Relaxed structures from a DFT study of Ti on Cd's site in CdS (F-43m)

They can include metastable forms and reference structures, such as a clean host or a free molecule. Learned potentials proposed many of the starting structures, and made any amorphous part.

A periodic cell (Cd26S27Ti, charge -2, net moment 2 μB), relaxed in HSE06:
54
Lattice="-8.8163 0 8.8163 0 8.8163 8.8163 -8.8163 8.8163 0" pbc="T T T"
Cd -2.897 0.033 2.89
Cd -8.787 5.926 2.899
Cd -2.948 5.868 2.949
S -4.42 4.391 4.419
S -7.331 7.365 4.406
S -10.271 10.292 4.41
Cd -11.742 5.903 5.845
Cd -5.886 5.881 5.882
Cd -8.812 8.821 5.88
Cd -11.761 11.751 5.886
S -7.36 4.407 7.342
S -10.285 7.346 7.344
S -4.406 7.358 7.338
S -13.228 10.271 7.347
S -7.339 10.293 7.337
S -10.273 13.221 7.344
Ti -8.779 0.034 8.802
Cd -5.861 2.967 8.806
Cd -14.683 5.89 8.799
Cd -8.832 5.875 8.819
Cd -2.894 5.93 8.797
Cd -11.762 8.808 8.82
Cd -5.884 8.821 8.81
Cd -8.815 11.752 8.817
S -16.173 10.272 10.241
S -10.205 16.241 10.216
S -10.289 4.397 10.295
S -13.226 7.338 10.298
S -7.355 7.345 10.277
S -10.287 10.276 10.279
S -4.41 10.293 10.267
S -7.338 13.227 10.267
S -13.197 13.254 10.265
Cd -5.868 5.897 11.74
Cd -11.74 11.779 11.738
Cd -5.887 11.756 11.749
Cd -14.676 8.847 11.76
Cd -8.83 8.807 11.754
Cd -17.613 11.762 11.756
S -10.291 7.332 13.232
S -13.202 10.314 13.221
S -7.357 10.278 13.216
S -16.147 13.236 13.219
S -10.259 13.251 13.195
S -13.203 16.195 13.191
Cd -11.745 8.835 14.694
Cd -5.884 8.813 14.681
Cd -14.686 11.767 14.691
Cd -8.834 11.762 14.677
Cd -17.62 14.703 14.701
S -13.205 13.24 16.142
S -10.234 10.258 16.196
S -16.195 16.211 16.201
Cd -11.75 11.765 17.612

A periodic cell (Cd26S27Ti, charge -2, net moment 2 μB), relaxed in HSE06:
54
Lattice="-8.8163 0 8.8163 0 8.8163 8.8163 -8.8163 8.8163 0" pbc="T T T"
Cd -5.882 5.886 0.004
Cd -5.871 2.938 2.943
Cd -8.811 5.883 2.937
Cd -11.744 8.813 2.931
S -4.407 4.407 4.409
S -7.343 7.345 4.411
S -10.284 10.283 4.41
Cd -2.943 2.942 5.873
Cd -11.754 5.883 5.879
Cd -5.878 5.878 5.88
Cd -8.815 8.821 5.878
Cd -5.881 11.761 5.88
S -7.348 4.401 7.348
S -10.284 7.344 7.349
S -4.408 7.345 7.346
S -13.223 10.282 7.347
S -7.347 10.284 7.349
S -10.288 13.218 7.344
Cd -8.817 5.878 8.815
Cd -2.931 5.889 8.815
Ti -17.629 8.819 8.819
Cd -11.756 8.821 8.816
Cd -5.877 8.821 8.815
Cd -14.694 11.755 8.82
Cd -8.817 11.761 8.816
S -10.284 4.402 10.286
S -13.222 7.346 10.289
S -7.348 7.344 10.285
S -16.194 10.257 10.254
S -10.285 10.284 10.285
S -4.405 10.279 10.286
S -13.22 13.228 10.282
S -7.342 13.214 10.29
S -10.246 16.197 10.251
Cd -11.754 5.878 11.753
Cd -5.878 5.884 11.753
Cd -14.695 8.824 11.755
Cd -8.818 8.821 11.754
Cd -17.627 11.756 11.755
Cd -11.754 11.759 11.751
S -10.289 7.346 13.223
S -13.225 10.293 13.224
S -7.347 10.281 13.225
S -16.165 13.229 13.229
S -10.284 13.225 13.223
S -13.223 16.166 13.225
Cd -8.819 5.89 14.7
Cd -11.756 8.826 14.693
Cd -8.822 11.752 14.696
Cd -14.702 17.63 14.701
S -10.253 10.252 16.199
S -13.227 13.226 16.167
S -16.198 16.198 16.201
Cd -11.754 11.753 17.628

A periodic cell (Cd26S27Ti, charge +2), relaxed in DD-RSH-CAM:
54
Lattice="-8.8163 0 8.8163 0 8.8163 8.8163 -8.8163 8.8163 0" pbc="T T T"
Cd -2.977 2.981 0.067
Cd -5.847 5.854 0.056
Cd -5.875 2.945 2.943
Cd -2.944 5.881 2.945
Cd -2.968 0.065 2.97
Cd -0.064 2.98 2.973
Cd -8.757 5.845 2.974
Cd -5.85 8.766 2.966
S -4.406 4.402 4.41
S -7.354 7.354 4.416
S -10.272 10.273 4.418
Cd -5.841 0.065 5.841
Cd -8.756 2.972 5.849
Cd -0.057 5.853 5.846
Cd -2.972 8.764 5.847
Cd -2.939 2.946 5.876
Cd -11.743 5.894 5.887
Cd -5.872 5.879 5.872
Cd -8.813 8.821 5.907
Cd -5.889 11.752 5.887
S -10.286 7.345 7.346
S -7.344 10.286 7.346
S -7.357 4.415 7.356
S -4.415 7.355 7.356
S -13.214 10.272 7.358
S -10.274 13.215 7.357
Cd -5.843 2.978 8.75
Cd -8.816 5.915 8.815
Cd -2.968 5.852 8.759
Cd -11.725 8.821 8.819
Cd -5.907 8.821 8.814
Cd -8.816 11.732 8.816
Ti -8.813 17.611 8.82
S -16.32 10.134 10.126
S -10.146 16.301 10.148
S -10.275 4.418 10.277
S -7.345 7.345 10.287
S -13.217 7.356 10.279
S -10.286 10.286 10.287
S -4.416 10.273 10.277
S -13.224 13.221 10.286
S -7.354 13.213 10.277
Cd -5.888 5.894 11.742
Cd -8.818 8.822 11.724
Cd -11.746 11.751 11.743
S -10.277 7.357 13.219
S -13.225 10.287 13.224
S -7.358 10.273 13.217
S -16.161 13.223 13.224
S -10.287 13.218 13.228
S -13.221 16.16 13.223
S -13.223 13.223 16.162
S -10.125 10.127 16.33
S -16.299 16.304 16.301

A periodic cell (Cd26S27Ti, charge +1, net moment 1 μB), relaxed in DD-RSH-CAM:
54
Lattice="-8.8163 0 8.8163 0 8.8163 8.8163 -8.8163 8.8163 0" pbc="T T T"
Cd -2.946 2.95 0.031
Cd -5.86 5.87 0.031
Cd -5.885 2.954 2.946
Cd -0.022 2.951 2.942
Cd -8.797 5.878 2.946
Cd -2.934 5.878 2.947
Cd -5.87 8.797 2.943
Cd -2.953 0.039 2.951
S -4.407 4.406 4.409
S -7.354 7.351 4.407
S -10.274 10.281 4.41
Cd -5.862 0.038 5.864
Cd -8.796 2.947 5.875
Cd -2.932 2.954 5.871
Cd -11.751 5.888 5.884
Cd -5.883 5.877 5.869
Cd -0.019 5.879 5.871
Cd -8.815 8.822 5.891
Cd -2.947 8.797 5.874
Cd -5.881 11.755 5.884
S -10.286 7.346 7.347
S -4.42 7.344 7.343
S -13.21 10.288 7.345
S -7.343 10.283 7.348
S -7.357 4.407 7.352
S -10.274 13.224 7.353
Cd -5.87 2.951 8.784
Cd -8.816 5.899 8.816
Cd -2.956 5.87 8.785
Cd -11.746 8.823 8.815
Cd -5.886 8.822 8.817
Cd -8.816 11.746 8.816
Ti -8.812 17.603 8.821
S -16.237 10.19 10.185
S -10.233 16.247 10.199
S -10.276 4.408 10.282
S -13.211 7.345 10.29
S -7.344 7.346 10.287
S -10.287 10.283 10.285
S -4.421 10.288 10.29
S -13.225 13.219 10.28
S -7.356 13.224 10.281
Cd -5.881 5.889 11.748
Cd -8.817 8.822 11.741
Cd -11.752 11.753 11.749
S -10.277 7.352 13.227
S -13.224 10.277 13.226
S -7.356 10.28 13.225
S -16.163 13.222 13.226
S -10.283 13.22 13.225
S -13.223 16.166 13.225
S -13.221 13.219 16.171
S -10.207 10.184 16.27
S -16.214 16.247 16.252

A periodic cell (Cd26S27Ti, net moment 2 μB), relaxed in DD-RSH-CAM:
54
Lattice="-8.8163 0 8.8163 0 8.8163 8.8163 -8.8163 8.8163 0" pbc="T T T"
Cd -2.937 0.004 2.937
Cd -5.877 2.947 2.939
Cd -8.819 5.881 2.945
S -4.408 4.409 4.409
S -7.345 7.347 4.41
S -10.285 10.284 4.41
Cd -5.878 0.005 5.877
Cd -8.818 2.936 5.887
Cd -2.94 2.948 5.876
Cd -11.753 5.883 5.879
Cd -5.877 5.885 5.877
Cd -8.817 8.824 5.877
S -7.348 4.409 7.348
S -10.285 7.346 7.347
S -4.408 7.348 7.347
S -13.223 10.284 7.347
S -7.346 10.284 7.348
S -10.284 13.224 7.348
Cd -11.745 2.937 8.815
Cd -5.886 2.939 8.816
Cd -14.688 5.881 8.813
Cd -8.817 5.884 8.816
Cd -2.943 5.883 8.819
Cd -11.755 8.824 8.815
Cd -5.878 8.824 8.817
Cd -8.816 11.763 8.816
Ti -8.813 17.61 8.819
S -10.284 4.409 10.285
S -13.223 7.348 10.287
S -7.346 7.347 10.287
S -16.186 10.264 10.262
S -10.285 10.284 10.286
S -4.408 10.284 10.287
S -13.228 13.217 10.285
S -7.347 13.224 10.287
S -10.272 16.172 10.274
Cd -8.815 2.939 11.746
Cd -11.756 5.885 11.755
Cd -5.879 5.884 11.752
Cd -14.697 8.829 11.752
Cd -8.816 8.824 11.755
Cd -11.755 11.76 11.754
S -10.285 7.348 13.224
S -13.223 10.284 13.226
S -7.346 10.284 13.224
S -16.163 13.218 13.221
S -10.284 13.216 13.231
S -13.223 16.161 13.225
Cd -8.813 5.883 14.689
Cd -11.75 8.83 14.7
Cd -14.695 11.76 14.694
S -10.258 10.26 16.192
S -13.218 13.217 16.165
S -16.173 16.172 16.177

A periodic cell (Cd26S27Ti, charge -2), relaxed in DD-RSH-CAM:
54
Lattice="-8.8163 0 8.8163 0 8.8163 8.8163 -8.8163 8.8163 0" pbc="T T T"
Cd -2.904 0.005 2.901
Cd -5.872 2.943 2.93
Cd -8.799 5.92 2.906
Cd -2.942 5.876 2.945
S -4.411 4.402 4.413
S -7.336 7.364 4.401
S -10.275 10.283 4.403
Cd -5.886 0.018 5.878
Cd -2.935 2.94 5.876
Cd -8.809 2.953 5.872
Cd -11.748 5.896 5.854
Cd -5.872 5.896 5.874
Cd -8.818 8.817 5.883
S -7.345 4.425 7.343
S -4.397 7.366 7.338
S -13.22 10.287 7.347
S -7.345 10.284 7.346
S -10.275 13.225 7.343
S -10.291 7.346 7.35
Ti -8.776 0.024 8.78
Cd -5.878 2.954 8.809
Cd -14.686 5.883 8.802
Cd -8.828 5.881 8.821
Cd -2.909 5.919 8.8
Cd -11.762 8.817 8.822
Cd -5.882 8.818 8.818
Cd -8.818 11.753 8.819
S -16.19 10.253 10.238
S -10.2 16.242 10.198
S -10.286 4.398 10.291
S -13.228 7.341 10.291
S -7.354 7.346 10.287
S -10.291 10.284 10.287
S -4.397 10.285 10.271
S -7.339 13.227 10.274
S -13.208 13.253 10.262
Cd -5.863 5.896 11.745
Cd -17.617 11.751 11.748
Cd -11.741 11.795 11.739
Cd -14.682 8.845 11.751
Cd -8.827 8.818 11.756
S -10.286 7.341 13.231
S -13.206 10.316 13.21
S -7.348 10.289 13.212
S -16.15 13.228 13.213
S -10.262 13.256 13.202
S -13.212 16.191 13.207
Cd -11.746 8.847 14.685
Cd -14.693 11.76 14.695
Cd -17.62 14.696 14.692
S -13.21 13.23 16.149
S -10.229 10.253 16.192
S -16.195 16.202 16.197
Cd -11.742 11.754 17.612

A periodic cell (Cd26S27Ti, charge -2, net moment 2 μB), relaxed in DD-RSH-CAM with forces of up to 0.12 eV/Å left:
54
Lattice="-8.8163 0 8.8163 0 8.8163 8.8163 -8.8163 8.8163 0" pbc="T T T"
Cd -5.879 5.883 0.006
Ti -8.813 8.817 0.003
Cd -5.87 2.938 2.943
Cd -8.809 5.88 2.939
Cd -2.938 5.877 2.938
Cd -11.748 8.817 2.935
S -4.407 4.407 4.409
S -7.342 7.345 4.412
S -10.283 10.284 4.411
Cd -5.881 0.001 5.881
Cd -2.943 2.941 5.873
Cd -11.753 5.882 5.88
Cd -5.878 5.877 5.88
Cd -0.006 5.887 5.881
Cd -8.815 8.82 5.878
Cd -5.881 11.76 5.88
S -7.347 4.402 7.347
S -10.284 7.345 7.349
S -4.409 7.346 7.345
S -13.222 10.283 7.347
S -7.347 10.284 7.349
S -10.288 13.216 7.344
Cd -5.876 2.941 8.819
Cd -8.817 5.878 8.816
Cd -2.934 5.886 8.812
Cd -11.755 8.821 8.817
Cd -5.878 8.82 8.815
Cd -8.817 11.76 8.816
S -10.285 4.403 10.286
S -13.221 7.346 10.29
S -7.348 7.345 10.285
S -16.183 10.269 10.265
S -10.285 10.284 10.285
S -4.406 10.28 10.286
S -13.22 13.228 10.283
S -7.341 13.213 10.29
S -10.262 16.184 10.266
Cd -5.879 5.883 11.752
Cd -14.694 8.823 11.756
Cd -8.818 8.821 11.754
Cd -17.628 11.758 11.757
Cd -11.754 11.759 11.751
S -10.29 7.346 13.222
S -13.225 10.292 13.224
S -7.347 10.282 13.224
S -16.164 13.23 13.229
S -10.285 13.226 13.222
S -13.223 16.162 13.225
Cd -11.757 8.825 14.692
Cd -8.822 11.755 14.694
S -10.264 10.264 16.187
S -13.227 13.227 16.166
S -16.182 16.185 16.186
Cd -11.755 11.756 17.629
